Simulation summary

LDA gives TlPbI₃ (Pnma) a calculated E_gap of 2.11 eV. As measured, TlPbI3 (perovskite-like) has a band gap of 2.3 eV.
SevenNet-l3i5+D3(BJ) (machine-learned potential) gives 3R-CuInO₂ a volume per atom of 13.8 Å3/atom. Experiment gives it a volume of 13.60 Å³/atom (diffraction).
r²SCAN gives CaBi3Fe3TiO12 (R3) (on the lattice of SrBi3Fe3TiO12) a magnetization M of 0.75 μB per atom.
r²SCAN predicts that Ac2HfN2S2 (I4/mmm) has a median optical transition energy of 6.260 eV.
revTPSS gives MnSi (Pm3̄m) a calculated E_gap of 0.00 eV. In the lab, MnSi (P213) shows a band gap of 0 eV (a metal, no gap).
HSEsol gives LaCu₂Ga₂ (P4/nmm) (same cell size and shape as LaIr₂Ga₂) a calculated E_gap of 0.00 eV.
PBEsol gives RuCuAl₄ (C2/m) ([100] axis strained uniaxially by -1.5%) an average DOS within approximately ±0.2 eV of the Fermi level of 0.217 states/eV per atom, an energy difference ΔE with respect to the unstrained lattice of 2.345 meV/atom and an applied uniaxial stress (σ > 0 for tension) of -3.278 GPa.
rev-vdW-DF2 gives WTe2 (P-6m2) an enthalpy of formation of -0.04 eV/atom. As measured, WTe2 (Pmn21) has a formation enthalpy of -38 kJ/mol, or -0.131 eV/atom (single crystal, 298.15 K, fluorine combustion calorimetry).